Simulation summary

r2SCAN meta-GGA gives W3Ni2N (P4132, no. 213) a bulk modulus of 327 GPa.
r²SCAN+rVV10 gives the (100) surface of KTl5In6Se12 (P4/nbm, no. 125) an ionization potential of 5.78 eV.
r2SCAN meta-GGA predicts that the (103) surface of TaOsIr (Pnma, no. 62) has a work function of 4.74 eV.
r2SCAN meta-GGA predicts that Ca3Ru2O7 (bilayer calcium ruthenate) (Cmc21, no. 36) has a volume of 12.1 Å³ per atom.
r2SCAN meta-GGA predicts that Li8Ca5MgSi4N12 (P2/m, no. 10) has a volume of 10.9 Å³ per atom.
r2SCAN meta-GGA gives V3Tc2Al (Cmmm, no. 65) a volume of 13.8 Å³ per atom.
r²SCAN+rVV10 predicts that Pd31Se6 (Cmm2, no. 35) (remark: the magnetic order is undecided) has a net moment of 0.08 μB per atom.
r2SCAN meta-GGA gives Ca2Ta4C5 (P-3m1, no. 164) a shear modulus of 52 GPa and a Young's modulus of 138 GPa.
r2SCAN meta-GGA predicts that the (102) surface of KNaP2 (P212121, no. 19) has a surface energy of 0.32 J/m².
RPBE predicts that the (100) surface of In3GaBi4 (P-43m, no. 215) has a work function of 4.02 eV.
r2SCAN meta-GGA gives the (100) surface of Fe22GaB6 (Fm-3m) a surface energy of 2.65 J/m².
r2SCAN meta-GGA predicts that Fe2Al3Si (Fd-3m, no. 227) has a shear modulus of 94 GPa and a Young's modulus of 229 GPa.
HSE06+D3 predicts that AgI (silver iodide) (I4/mmm, no. 139) has a volume of 28.7 Å³ per atom. Experiment gives AgI (P6mm) a volume of 34.45 Å³/atom (diffraction).
r²SCAN+rVV10 predicts that SrIr2As2 (P3221) has a volume of 20.5 Å³ per atom.
HSEsol predicts that In17TaSb6S36 (Pm) (remark: the magnetic order is undecided) has a net moment of 0.03 μB per atom.
HSE06 hybrid DFT predicts that K12SiTe3F10 (Cmmm, no. 65) has a computed least direct gap of 3.42 eV, a computed band gap with spin-orbit coupling of 3.21 eV, a density of 2.84 g/cm³ and an energy above competing phases of 10 meV/atom.